Mg2PBr in P3m1 by DFT (PBE) → G_VRH 18.78 GPa, aggregate Young's modulus Y (VRH) 49.74 GPa, C11 91.87 GPa, C12 28.46 GPa, C13 22.12 GPa
Ba₂YBiO₆ in Fm3̄m, at the lattice parameters of Ba₂YNbO₆ by r2SCAN meta-GGA → G_VRH 86.60 GPa, aggregate Young's modulus Y (VRH) 220.8 GPa, C11 319.7 GPa, C12 85.13 GPa, C44 70.57 GPa
PbS in Fm-3m, on the lattice of PbSe by r2SCAN+rVV10 → G_VRH 27.78 GPa, aggregate Young's modulus Y (VRH) 67.46 GPa, C11 93.79 GPa, C12 12.10 GPa, C44 21.37 GPa [experiment: unstrained PbS (Fm-3m): shear modulus = 31.9 GPa (295 K, Voigt-Reuss-Hill average of measured elastic constants); unstrained PbS (cubic, Fm-3m): Young's modulus = 84 GPa (293 K, polycrystal average from single-crystal data); unstrained PbS (galena, Fm-3m): C12 = 28.9 GPa (298 K), C44 = 24.8 GPa (single crystal, 298 K); unstrained PbS (rock salt, Fm-3m): C11 = 127 GPa (300 K)]
ordered Mg₀.₅Zn₀.₅O in P3m1 by DFT (PBE) → G_VRH 44.42 GPa, aggregate Young's modulus Y (VRH) 118.9 GPa, energy difference ΔE relative to Cmmm (form 1) -23.03 meV/atom
YNbCu₂Si₄ in P4mm by PET-MAD-S 1.6 (machine-learned potential) → G_VRH 78.46 GPa, aggregate Young's modulus Y (VRH) 192.9 GPa, C11 196.0 GPa, C12 83.30 GPa, C13 81.99 GPa, C33 183.9 GPa
ScIn₄GaN₆ in C2/m by MACE-MPA-0 (machine-learned potential) → G_VRH 84.77 GPa, aggregate Young's modulus Y (VRH) 217.5 GPa, VRH Poisson's ratio 0.283, longitudinal acoustic velocity (polycrystalline average) 6.142 km s⁻¹, aggregate shear-wave velocity VS 3.378 km s⁻¹, Debye temperature (elastic) 486.2 K
ordered Mg₀.₅Zn₀.₅Se in R3m by PET-OMat-S+D3(BJ) (machine-learned potential) → G_VRH 19.70 GPa, aggregate Young's modulus Y (VRH) 52.76 GPa, C11 86.68 GPa, C12 40.42 GPa, C13 35.67 GPa, C33 95.40 GPa
Th₂PO₂I in P4mm by MACE-MPA-0 (machine-learned potential) → G_VRH 34.23 GPa, aggregate Young's modulus Y (VRH) 76.49 GPa, C11 155.5 GPa, C12 22.43 GPa, C13 6.86 GPa, C33 24.38 GPa
ScN in P63/mmc, started as P-3m1 by MACE-MPA-0 (machine-learned potential) → G_VRH 85.20 GPa, aggregate Young's modulus Y (VRH) 220.9 GPa, ΔE relative to the B1 phase 278.9 meV/atom, VRH Poisson's ratio 0.296, longitudinal acoustic velocity (polycrystalline average) 8.288 km s⁻¹, aggregate shear-wave velocity VS 4.457 km s⁻¹
CoRh₂CuAl₈ in Cmmm by MACE-MPA-0 (machine-learned potential) → G_VRH 61.83 GPa, aggregate Young's modulus Y (VRH) 159.3 GPa
ilmenite-type KSbO₃ by DFT (PBE) → G_VRH 31.36 GPa, aggregate Young's modulus Y (VRH) 80.61 GPa, C11 159.4 GPa, C12 71.92 GPa, C13 21.36 GPa
Ru3Co2NiAl6 in Cmmm by PET-OMat-S (machine-learned potential) → G_VRH 98.53 GPa, aggregate Young's modulus Y (VRH) 249.3 GPa, VRH Poisson's ratio 0.265, longitudinal acoustic velocity (polycrystalline average) 6.651 km s⁻¹, aggregate shear-wave velocity VS 3.760 km s⁻¹, Debye temperature (elastic) 533.1 K
ordered InP₀.₅As₀.₅ in R3m by MACE-MPA-0 (machine-learned potential) → G_VRH 24.11 GPa, aggregate Young's modulus Y (VRH) 63.84 GPa, structural energy difference relative to the P3m1 form 4.63 meV/atom, VRH Poisson's ratio 0.324, Vickers hardness (empirical model) 3.641 GPa, longitudinal acoustic velocity (polycrystalline average) 4.321 km s⁻¹
ordered Sc₀.₇₅Al₀.₂₅N in Pmmm by DFT (PBEsol) → G_VRH 164.1 GPa, aggregate Young's modulus Y (VRH) 394.3 GPa, VRH Poisson's ratio 0.201, longitudinal acoustic velocity (polycrystalline average) 10.10 km s⁻¹, aggregate shear-wave velocity VS 6.177 km s⁻¹
ordered Cd₀.₅Zn₀.₅Se in P4̄m2 by DFT (PBE) → G_VRH 19.88 GPa, aggregate Young's modulus Y (VRH) 52.65 GPa, C11 81.16 GPa, C12 25.94 GPa, C13 42.07 GPa
ordered AlAs₀.₇₅P₀.₂₅ in P4̄3m by r2SCAN+D3(BJ) → G_VRH 47.07 GPa, aggregate Young's modulus Y (VRH) 118.7 GPa, C11 124.8 GPa, C12 61.44 GPa, C44 61.36 GPa
Ge₃C in P4̄m2 by GFN1-xTB (tight binding) → G_VRH 49.04 GPa, aggregate Young's modulus Y (VRH) 126.1 GPa, C11 178.8 GPa, C12 52.39 GPa, C13 67.98 GPa, C33 149.4 GPa
SnSi4C2Ge3 in Cm by SevenNet-l3i5 (machine-learned potential) → G_VRH 32.68 GPa, aggregate Young's modulus Y (VRH) 88.16 GPa, VRH Poisson's ratio 0.349, Vickers hardness (empirical model) 4.934 GPa, longitudinal acoustic velocity (polycrystalline average) 5.623 km s⁻¹, aggregate shear-wave velocity VS 2.709 km s⁻¹
Pd3Fe in Pm-3m, on the lattice of Ni3Fe by PET-OMat-S (machine-learned potential) → G_VRH 190.5 GPa, aggregate Young's modulus Y (VRH) 521.9 GPa, C11 799.5 GPa, C12 600.6 GPa, C44 294.0 GPa, VRH Poisson's ratio 0.370
TiTaO₄ in Pnc2 by PET-OMat-S (machine-learned potential) → G_VRH 75.77 GPa, aggregate Young's modulus Y (VRH) 202.1 GPa, VRH Poisson's ratio 0.333, longitudinal acoustic velocity (polycrystalline average) 6.522 km s⁻¹, aggregate shear-wave velocity VS 3.260 km s⁻¹, Debye temperature (elastic) 484.3 K
ordered CsSrBr₀.₅Cl₂.₅ in I4/mmm by SevenNet-0 (machine-learned potential) → G_VRH 9.58 GPa, aggregate Young's modulus Y (VRH) 24.84 GPa, C11 34.16 GPa, C12 20.61 GPa, C13 8.42 GPa, C33 40.34 GPa
BeCd2Te3 in P3m1 by PET-OMat-S (machine-learned potential) → G_VRH 15.93 GPa, aggregate Young's modulus Y (VRH) 42.04 GPa, C11 57.54 GPa, C12 25.92 GPa, C13 26.56 GPa, C33 80.55 GPa
W₂MoSnS₈ in P6̄m2 by GFN1-xTB (tight binding) (remark: doubtful: it relaxed to a cell whose proportions differ from the given one's by over 8%) → G_VRH 26.76 GPa, aggregate Young's modulus Y (VRH) 71.00 GPa, C11 192.5 GPa, C12 47.79 GPa, C13 19.40 GPa
cubic perovskite CaTiO₃ by SevenNet-0 (machine-learned potential) → G_VRH 97.69 GPa, aggregate Young's modulus Y (VRH) 247.3 GPa, C11 322.0 GPa, C12 103.0 GPa, C44 90.53 GPa [experiment: CaTiO3 (Pnma): shear modulus = 106 GPa (ultrasonic interferometry)]